Simulation summary

MoNbW3 (space group Fmm2, no. 42), under 6 GPa
functional: PBEsol
density of states within about 0.2 eV of the Fermi level: 0.443 states/eV per atom

Si3Y (space group Pm-3m, no. 221)
functional: r²SCAN
density of states within about 0.4 eV of the Fermi level: 0.405 states/eV per atom
shear modulus (Hill average): 50.36 GPa
Young's modulus (Hill average): 126.1 GPa
elastic constant C11: 132.4 GPa
elastic constant C12: 56.96 GPa
elastic constant C13: 63.21 GPa

Cr2B (space group I4/mcm), -1% biaxial strain in the (001) plane
functional: HSE06
volume: 8.9 Å³ per atom
measured: unstrained Cr2B (I4/mcm): volume = 9.67 Å³/atom (diffraction)

Cs4Ca4AsPSb2 (space group Aem2)
functional: B3LYP
calculated band gap: 2.66 eV

C13H10N4Se5 (space group C2, no. 5)
functional: HSE06+D3
remark: doubtful: the cells may differ in a second way, such as a distortion that only some of them made, so their differences needn't come from the stated change
calculated smallest direct gap: 1.632 eV

CdHgTe3Zn (space group P3m1, no. 156)
functional: HSE06
calculated band gap: 0.94 eV

Fe5CoNi2 (space group I4/mmm), +1% biaxial strain in the (001) plane
functional: PBEsol
lattice constant a: 3.474 Å
lattice constant c: 14.60 Å
density: 8.588 g/cm³
mean distance to the nearest neighbour: 2.457 Å
shortest distance from Ni to its first shell of neighbours: 2.457 Å
longest distance from Ni to its first shell of neighbours: 2.482 Å

F6GeIn2 (space group C2/m, no. 12)
functional: PBEsol
onset of strong absorption (10 per μm): 2.841 eV
reflectance at 589 nm: 13.86 %
refractive index at 589 nm: 2.186
extinction coefficient at 589 nm: 0.000
refractive index at 193 nm: 1.512
extinction coefficient at 193 nm: 0.766